With HSE06 with spin-orbit coupling, we obtain for AgInS2 (space group R-3m, No. 166) a computed bandgap energy of 0.85 eV. Measurements on AgInS2 (chalcopyrite, I-42d) find a band gap of 1.9 eV (direct, at unspecified low temperature, electroreflectance).

Calculations on KCuHfS3 (space group Cmcm) with r²SCAN+rVV10 yield a total magnetic moment per atom of 0.00 Bohr magnetons per atom.

With PBEsol+DMFT at 600 K with a fixed double counting, we obtain for Co4Pt3Sn (space group P-4m2, No. 115) (double counting: fixed, kelvin: 600) a magnetic-ion share of the DMFT DOS at the gap edge where that share is smaller (0 if gapless or if a wide band sets the gap) of 0.0 % and a site-averaged persistent magnetic moment μ_Co in DMFT of 1.3 μ_B.

Calculations on MgMn2Ni6 (space group Fmmm, No. 69) with r²SCAN+rVV10 yield a D_calc of 7.65 g/cm³, a formation energy with respect to competing phases of 135 meV/atom, an E_coh of 4.31 eV per atom and a DOS at E_F of 0.66 per eV per atom.

Calculations on Tl3BO3 (space group P63/m) with r2SCAN yield an E_form of -1.45 eV per atom.

Calculations on HfO2 (space group Pbcn, No. 60) with PBE yield an E_form of -3.44 eV per atom. Measurements on HfO2 (monoclinic, P21/c) find a formation enthalpy of -1144 kJ/mol, or -3.953 eV/atom.

With r2SCAN, we obtain for KSi2BO6 (space group P1, No. 1) an average volume per atom of 12.3 Å³/atom. Experiment gives KSi2BO6 (P212121) a volume of 12.23 Å³/atom (diffraction).

Calculations on KCaBiI6 (space group P312, No. 149) with HSE06 yield a computed bandgap energy of 3.01 eV.

Calculations on AlCl3 (space group P21/c) with r²SCAN+D4 yield a D_calc of 2.02 g/cm³ and a formation energy with respect to competing phases of 62 meV/atom. Measurements on AlCl3 (D015, C2/m) find a density of 2.44 g/cm³.

Calculations on Na3CoH6 (space group Fm-3m, No. 225) (start: HSE06) with GW (G0W0@HSE06) yield a computed bandgap energy of 4.73 eV.

With r2SCAN, we obtain for Ba2CoSbO6 (space group P4/mmm, No. 123) a total magnetic moment per atom of 0.00 Bohr magnetons per atom.

Calculations on PbZrF6 (space group Cmme) with PBE yield a total magnetic moment per atom of 0.00 Bohr magnetons per atom.

Calculations on Hf2B2C (space group R-3m) with PBE yield a D_calc of 11.77 g/cm³, a formation energy with respect to competing phases of 27 meV/atom, an E_coh of 7.58 eV per atom and a DOS at E_F of 0.09 per eV per atom.

Calculations on RbLiHfF6 (space group F-43m, No. 216) with DD-r²SCANH with spin-orbit coupling yield a computed bandgap energy of 13.66 eV.

Calculations on K2NaVO4 (space group Ccc2, No. 37) with HSE06 yield a computed smallest direct gap of 5.44 eV.

Calculations on FePdF6 (space group P4/mmm, No. 123) with r²SCAN+U yield an E_form of -2.00 eV per atom.

Calculations on ZnCN2 (space group Fdd2, No. 43) with r²SCAN+rVV10 yield a Young's modulus E of 70 GPa.

With r2SCAN, we obtain for KCo2Ge2 (space group I4/mmm) a total magnetic moment per atom of 0.00 Bohr magnetons per atom.

Calculations on pyrite-type PdF2 (transition: Néel) with r²SCAN fit to orders, mean field yield a Néel temperature in the mean-field approximation from a fit to the energies of magnetic configurations of 165 K.

With a test of r²SCAN+U's magnetic order (no splitting calculated), we obtain for K4MgCr2F11 (space group P4/mmm) a mean altermagnetic spin-splitting energy calculated with the HSE06 hybrid functional of 0.000 eV.

Calculations on Li4CoFeO6 (space group Cm) with r2SCAN yield an E_form of -1.71 eV per atom.

With r²SCAN+U, we obtain for Y2NiMnO6 (space group P21/c, No. 14) a maximum magnetic moment on an individual atom of 2.71 μ_B, a μ_0M of 0.54 T and a ferromagnetic stabilization energy relative to the lowest competing magnetic order of 6 meV per magnetic atom. As measured, it has an ordered moment of 3.12 μB (for Mn, 10 K, neutron powder diffraction) and a saturation moment per atom of 0.485 μB (polycrystal, magnetisation at 5 K and 5 T).

Calculations on WCl4 (space group P-1, No. 2) with r²SCAN+U+rVV10 yield a D_calc of 4.37 g/cm³ and a formation energy with respect to competing phases of 33 meV/atom. As measured, WCl4 (C2/m) has a density of 4.62 g/cm³ (288 to 298 K).

Calculations on Rb3Bi2Br9 (space group C2, No. 5) with r²SCAN+rVV10 yield an E_form of -1.32 eV per atom.